First-principles data

Within DFT-PBEsol, HfNbC2 in P4/mmm, #123 is found to have a volume of 12 Å³ per atom.
KLaHfTiO6 in F-43m, #216 was studied in DFT-r2SCAN (remark: doubtful), where its hole mass (harmonic mean over directions) equals 1.311 m_e.
Li2AuAgZn2 in P-6m2 was studied in RPBE (remark: doubtful: it includes the strain energy of another functional's geometry), where its formation energy equals -0.3 eV per atom.
Within DFT-PBEsol, Cu2InAlO4 in R-3m (+3% uniaxial strain along [0001], other dimensions held) is found to have a mean distance to the nearest neighbour of 1.931 Å, a shortest distance from Cu to its first shell of neighbours of 1.879 Å and a longest distance from Cu to its first shell of neighbours of 1.889 Å.
Within DFT-PBE, PtNiGeSi in Pm, #6 is found to have a shortest distance from Pt to its first shell of neighbours of 2.438 Å and a longest distance from Pt to its first shell of neighbours of 2.970 Å.
Within WC, Pd4GeSi in Pmmn, #59 is found to have a density of states within about 0.4 eV of the Fermi level of 0.467 states/eV per atom.
Within DFT (LDA), an atomically thin sheet of ZnCu2O3 is found to have a theoretical band gap of 0.0 eV.
Within DFT-PBEsol, Cu2NiSn in Amm2, #38 is found to have a theoretical band gap of 0.0 eV.
Within PET-OMAD-S (machine-learned potential), InGaBSb3 in P3m1, #156 is found to have a formation energy of 0.2 eV per atom.
Within DFT-PBEsol, Na2MnGeS4 in I-42m, #121 is found to have a magnetic moment of 0.0 μB per atom.
Experimentally, unstrained YAl2 (Fd-3m) has a density of 3.933 g/cm³ (X-ray density). cubic Laves phase yttrium dialuminide (under biaxial strain of -0.5% in the (001) plane) was studied in DFT-PBE, where its density equals 3.920 g/cm³, its mean distance to the nearest neighbour equals 2.930 Å, its shortest distance from Al to its first shell of neighbours equals 2.770 Å, its longest distance from Al to its first shell of neighbours equals 2.780 Å and its strain normal to the (001) plane equals 0.197 %.
As measured, V2O5 (orthorhombic alpha-V2O5, Pmmn) at ambient pressure has an optical gap of 2.47 eV (powder, UV-Vis absorption). V2O5 in I4/mmm (at 8 GPa) was studied in DFT-PBE, where its theoretical band gap equals 0.0 eV.
Within DFT-PBE, MgNi3B2 in P6422, #181 is found to have a magnetic moment of 0.0 μB per atom.
When unstrained ScPb2NbO6 (alloy, Pm-3m) is measured, the band gap is 3.2 eV (optical absorption edge). Within PBE0, ScPb2NbO6 in Amm2 (+2% biaxial strain in the (001) plane) is found to have a theoretical smallest direct gap of 4.465 eV.
Sr2FeNbO6 in P4/mmm was studied in LAK (remark: doubtful: it includes the strain energy of another functional's geometry), where its formation energy equals -2.9 eV per atom.
Within MACE-MPA-0 (machine-learned potential), Co2NiSn in F-43m, #216 is found to have a formation energy of 0.1 eV per atom.